[r2SCAN] In6AlN7 in R3m, #160, tin replacing aluminum, 1 in every 4 substituted (remark: doubtful): substitution energy = 2.61 eV
[vdW-DF2] La3Au8Al3 in P-1, #2, neutral gold antisite on the aluminum site (8-fold site), supercell size: 28 atoms, reference: pure elements (remark: doubtful: it includes the strain energy of another functional's geometry): formation energy = 1.35 eV
[sX-LDA] SnPtO4 in C2/m, #12, 2D sheet, 2L: theoretical smallest direct gap = 3.938 eV
[r2SCAN] fluorite-type PtSn2, tungsten replacing tin, 1 in every 16 substituted (remark: doubtful): substitution energy = 2.34 eV
[r2SCAN] (001) LiVSi2O6 surface in C2/c, #15, slab thickness = 7.4 Å: density of states within about 0.2 eV of the Fermi level = 0.198 states/eV per atom, spin polarisation near the Fermi level = 100 %, largest spin moment on one atom = 2.118 μB
[PET-OMat-S (machine-learned potential)] Ti2Pt2GeSi in R3m, #160, neutral vacancy on the germanium sublattice (site 2 of 2), supercell size: 48 atoms, reference: pure elements: formation energy = 3.43 eV
[PBEsol+D3(BJ)] CsSnSb in P63mc, #186, silicon replacing antimony, 1 in every 8 substituted (remark: doubtful): net spin moment of the cell = 0.333 μB, largest spin moment on one atom = 0.138 μB
[HSE12s] Pb5S2I6 in C2/m, #12, 2D sheet, 1 ML: electron affinity = 3.47 eV
[HSE06] Zr3Pd2Pt2As4 in Fmm2, #42: density = 8.739 g/cm³, mean distance to the nearest neighbour = 2.607 Å, lattice constant a = 8.627 Å, lattice constant b = 8.648 Å, lattice constant c = 11.98 Å, mean distance from Pt to its 7 nearest neighbours = 2.625 Å
[HSE06] Cs2KRbMg2Cd2Sb4 in Fmm2, #42: electron effective mass = 0.17 m_e
[optPBE-vdW] Ba2Ir3O9 in I23 (remark: doubtful: it includes the strain energy of another functional's geometry): formation energy = -1.62 eV/atom
[TM] MgSc2B6 in P6/mmm, #191: volume = 9.7 Å³/atom
[r2SCAN] La2AgCu in P4/mmm, (110) surface, 5.2 Å film: mean distance to the nearest neighbour = 2.902 Å, distance between the film's outermost nuclei = 2.791 Å, shortest distance between two atoms = 2.853 Å
[r2SCAN] Zr3SiC in Cmcm, #63, arsenic replacing silicon, x_As = 16.7%: lattice constant a = 3.505 Å, lattice constant b = 11.19 Å, lattice constant c = 8.805 Å, mean distance from the doped site to its 8 nearest neighbours = 2.846 Å, change in volume per atom = -0.012 %
[PET-OMAD-S (machine-learned potential)] Pb4SnS4Te in R3m, (11-20) surface, 8.5 Å film (remark: doubtful: the cells may differ in a second way, such as a distortion that only some of them made, so their differences needn't come from the stated change): surface energy = 0.31 J/m2
[HSE06] Sr2ZnGeN in P21/m, (010) surface, 5.6 Å film: theoretical band gap = 0.00 eV
[rVV10] Mo2S3Te in P2/m, sheet, 2 layers: electron affinity = 3.86 eV
[LDA] In4AlGa7P6As6 in P1, #1 (remark: doubtful: the gap is so narrow that the bands may be inverted): hole mass (harmonic mean over directions) = 0.099 m_e
[SevenNet-0 (machine-learned potential)] Ag3LaGa2O6 in C2/m, #12: shear modulus (Hill average) = 33.31 GPa, Young's modulus (Hill average) = 90.89 GPa, highest zone-centre vibration of the computed cell = 595.0 cm⁻¹, Poisson's ratio (Hill average) = 0.364, longitudinal speed of sound in a polycrystal = 4.855 km/s, transverse speed of sound in a polycrystal = 2.243 km/s
[r2SCAN] V3B2 in Cmcm: volume = 10.5 Å³/atom [expt.: V3B2 (P4/mbm): volume 10.02 Å³/atom (diffraction)]
[LDA] hafnium indium carbide MAX phase, tantalum replacing hafnium, x_Ta = 6.25%: density of states within about 0.4 eV of the Fermi level = 0.277 states/eV per atom
[HSE06] ZnGaBi in F-43m, #216, neutral bismuth antisite on the gallium site, 24-atom supercell: theoretical gap between filled and empty levels = 0.000 eV
[vdW-DF-cx] Bi2Sb2S3Te3 in P2/m, #10, 2D sheet, 3L: electron affinity = 5.01 eV
[HSE06] K2SnSe3 in P-1, #2: theoretical widest gap near the Fermi level = 2.673 eV, theoretical gap between filled and empty levels = 2.673 eV